Computed values

V2WGe2Si4 [C222] by r²SCAN → resistivity ρ at 300 K 47 uOhm cm
ordered Hf0.5Ti0.5TaN [Pm] by r²SCAN → resistivity ρ at 300 K 29 uOhm cm
AlB2-type MgB2 by PBEsol → resistivity ρ at 300 K 6 uOhm cm [expt.: resistivity 9.6 μΩ cm (polycrystal, 300 K)]
Sc3GaO [P63/mmc] by PBEsol (remark: doubtful) → resistivity ρ at 300 K 120 uOhm cm
Cu3Ni intermetallic [I4/mmm] by PBEsol → resistivity ρ at 300 K 2 uOhm cm [expt.: Cu0.75Ni0.25 (alloy, Fm-3m): resistivity 30.6 μΩ cm (polycrystal, 293 K, annealed, nominal composition)]
Rh3In intermetallic [I4/mmm], at the lattice parameters of Pd3In by r²SCAN → resistivity ρ at 300 K 63 uOhm cm
Zr2Nb2VN5 (zirconium niobium vanadium nitride) [P3m1], at the lattice parameters of Ta2Nb2VN5 by PBEsol → resistivity ρ at 300 K 26 uOhm cm
Ca3ZnAl3Ge2 (calcium zinc aluminum germanide) [P-62m] by PBEsol → resistivity ρ at 300 K 43 uOhm cm